Simulation summary

Formula; Space group; measured; Functional; Result
B2 SrTe; -; SrTe (Fm-3m): smallest direct gap = 3.6 eV (optical spectroscopy); evGW@r2SCAN; calculated band gap 1.69 eV
InKS₂; I-4m2, tetragonal; -; HSE06; calculated direct gap Eg,dir 2.809 eV
MgAu₂Ce; Fm-3m, cubic; -; TASK; "N(E) within ~0.2 eV of EF 1.110 states/eV per atom; degree of spin polarisation around EF 45.56 %; maximum spin magnetic moment on a single atom 0.866 Bohr magnetons"
rock-salt ZrN; Fm-3m, cubic; ZrN (Fm-3m): plasma energy = 7.66 eV (film, 295 K, Drude-Lorentz fit to published optical spectra); r2SCAN; "N(E) within ~0.2 eV of EF 0.326 states/eV per atom; mean Fermi speed 10.40 10⁵ m/s; unscreened plasma energy averaged over polarisation directions 8.883 eV; ρ0λ averaged over transport directions 6.727 10⁻¹⁶ Ω m²"